With LAK, we obtain for ScZnTlC2 (No. 115) a calculated electronic band gap of 0.00 eV. With DFT-PBEsol, we obtain for CuF (Fm-3m) an average DOS within approximately ±0.2 eV of the Fermi level of 1.082 states/eV per atom and an avg. Fermi velocity vF of 1.575 10⁵ m/s. Calculations on YFeCu (No. 74) (biaxially strained by -2% in the (001) plane) with CHGNet 0.3.0 (machine-learned potential) yield a strain-induced change in total energy of 3.220 meV per atom and an average in-plane stress (tensile positive) of -1.601 GPa. With PBE0@PBE, we obtain for RbBe2BO3F2 (No. 155) a calculated electronic band gap of 8.70 eV. Measurements on it find an optical gap of 8.18 eV (UV absorption edge). Calculations on CuFeV2O7 (No. 5) (biaxially strained by +1.6% in the (010) plane) with SevenNet-l3i5 (machine-learned potential) yield an atomic volume of 12.5 A^3/atom. With AM05, we obtain for half-Heusler MgPtSb a heat of formation of -0.68 eV atom⁻¹. With DFT (LDA), we obtain for GaAl5As6 (No. 25) a hole eff. mass (directional harmonic avg.) of 0.200 m0. With DFT-PBE, we obtain for Ni2GeSi (P21/m) an atomic volume of 13.1 A^3/atom. With DFT (LDA), we obtain for CdS5 (No. 31) (remark: doubtful: it includes the strain energy of another functional's geometry) a heat of formation of -0.08 eV atom⁻¹. With GFN1-xTB (tight binding), we obtain for ordered In0.5Ga1.5O3 (No. 8) (at a pressure of 9 GPa) an atomic volume of 10.8 A^3/atom. With PBE+D3(BJ), we obtain for HfSnS2Se2 (No. 10) (biaxially strained by +1.5% in the (100) plane) (remark: without LO-TO splitting) a top zone-centre optical mode of 293 1/cm. With DFT (LDA), we obtain for ordered Ta0.5Nb0.5C (No. 187) (biaxially strained by -1.6% in the (0001) plane) an average DOS within approximately ±0.2 eV of the Fermi level of 0.744 states/eV per atom, an avg. Fermi velocity vF of 3.689 10⁵ m/s, a strain-induced change in total energy of 12.03 meV per atom and an average in-plane stress (tensile positive) of -10.92 GPa.